Simulation summary

We ran LDA (VWN) on NbTi5 [Pmmm] and found that its density of states N(E) averaged over approximately EF ± 0.2 eV is 1.755 states/eV per atom.
We ran PBEsol on beta-N4Si3 and found that its conduction-band effective mass is 0.49 m_e. In experiments on N4Si3 (amorphous), the electron mass is 0.5 m_e (film, approximate value).
We ran HSE06@PBE on Sn2Pt2S7Se [Cm] (-3% uniaxial strain along [010]) and found that its calculated band-gap energy is 1.42 eV.
We ran r2SCAN on Ag3Li3Sn2 [Pmm2] (biaxially strained by -1.5% in the (001) plane) and found that its density of states N(E) averaged over approximately EF ± 0.2 eV is 0.260 states/eV per atom.
When a sheet of GeSSe is calculated with PBEsol, the work function φ is 5.68 eV.
When NbO6Sr2Zr [P4/mmm] (external pressure of 16 GPa) is calculated with rev-vdW-DF2, the density of states N(E) averaged over approximately EF ± 0.2 eV is 0.197 states/eV per atom.
When α-quartz SiO2 [P3121] (+2% biaxial strain in the (0001) plane) is calculated with PBE, the unit-cell edge length a is 5.130 Å, the c is 5.495 Å, the ρ is 2.390 g cm⁻³, the mean nearest-neighbour distance is 1.627 Å, the minimum distance from O to its nearest neighbors is 1.627 Å and the first-shell O bond distance (max.) is 1.628 Å. Experimentally, unstrained SiO2 (low quartz (trigonal), P3121) has a = 4.91, c = 5.4 Å (low-temperature form, called beta in source). Experimentally, unstrained SiO2 (α-quartz (low quartz), P3121) has a density of 2.65 g/cm³.
When HfSe2 [Pa-3] is calculated with LDA, the ΘD (elastic) is 244.7 K.
We ran PBEsol on Co3Pd [Cmmm] and found that its E_f is 0.10 eV per atom.
When Ga5PSb4 [P4/mmm] is calculated with rev-vdW-DF2, the volume is 22.1 Å3/atom.
We ran PBE on Ge2NiPd3Si2 [Pm] (under uniaxial strain of +1.5% in the [100] direction) and found that its first-shell Ni bond distance (max.) is 2.499 Å and its mean ε_trans is -0.557 %.
When a sheet of TlI (+4.5% biaxial strain in its plane) is calculated with PBE0@PBE, the ionization energy is 6.50 eV.
When an ultrathin sheet of Cl4CuMg is calculated with PBE+D3, the ionization energy is 6.89 eV.
When HfNbO8Zr2 [Pmm2] (+3% [100] uniaxial strain, lateral dimensions fixed) is calculated with PBE, the strain energy per atom is 10.81 meV/atom and the uniaxial stress (tension positive) is 9.918 GPa.
When an ultrathin sheet of Al2SSe is calculated with PBE+D3(BJ), the hole eff. mass (directional harmonic avg.) is 2.650 m_e and the in-plane ⟨Y2D⟩ is 76.29 N/m.
When GeIr3Si2Ti3 [P-6] is calculated with PBE, the volume is 14.9 Å3/atom.
When Sr2PH [P3m1] is calculated with rSCAN (remark: doubtful), the hole eff. mass (directional harmonic avg.) is 4.498 m_e.
When TiSi2 [Fm-3m] is calculated with r2SCAN (remark: without LO-TO splitting), the highest optical phonon frequency at Γ is 314 1/cm.
We ran PBEsol on wurtzite MgO (external pressure of 6 GPa) and found that its relative volume variation is -10.33 %.
When O4SiSn [P2_1/c] is calculated with PBEsol, the ρ is 5.923 g cm⁻³, the mean nearest-neighbour distance is 1.822 Å, the unit-cell edge length a is 5.278 Å, the b is 4.551 Å, the c is 5.288 Å and the β (conventional cell) is 111.5 deg.
When Mg3O8Zn5 [P3m1] (shear strain of +3% between the [11-20] and [0001] directions) is calculated with PW91, the conduction-band effective mass is 0.24 m_e.
When a sheet of In2Te3 (on the lattice of Sb2Te3) is calculated with PBE, the calculated band-gap energy is 0.00 eV.
When MoO6W [P4/n] (under uniaxial strain of -2.25% in the [100] direction) is calculated with vdW-DF-cx (remark: doubtful: the result may have an error that comes from the set-up or the analysis), the conduction-band effective mass is 0.25 m_e.
When Heusler Co2FeGe [Fm-3m] is calculated with MACE-MPA-0 (machine-learned potential), the volume is 11.8 Å3/atom.
When rock salt CV is calculated with LDA, the volume is 8.6 Å3/atom. In experiments on it, the volume is 9.14 Å³/atom (diffraction).
When Hf2N5Ti2V [I4mm] is calculated with PBEsol, the E_f is -1.77 eV per atom.
When Co7Ge6Ti4 [Im-3m] (external pressure of 4.5 GPa) is calculated with PBE, the volume is 12.9 Å3/atom.
We ran PBE on C2FeIr5Mg2 [P4/mbm] and found that its largest local magnetic moment (spin contribution) is 2.840 Bohr magnetons.
We ran MACE-MPA-0 (machine-learned potential) on P3Ru2 [P6_3/mmc] and found that its lowest optical phonon frequency at Γ (imaginary shown as negative) is -32.41 1/cm.
We ran PET-OMat-S (machine-learned potential) on Nb2AsP [Pc] (-2.25% biaxial strain in the (001) plane) and found that its strain energy per atom is 17.14 meV/atom and its half-trace of the in-plane stress tensor (compression negative) is -7.326 GPa.
We ran LDA on PbS2Zn [P-6m2] and found that its conduction-band effective mass is 0.56 m_e.
When GeSi2O6 [C222] (+3% uniaxial strain along [010], other dimensions held) is calculated with PBE0@PBE, the calculated direct band gap is 7.168 eV.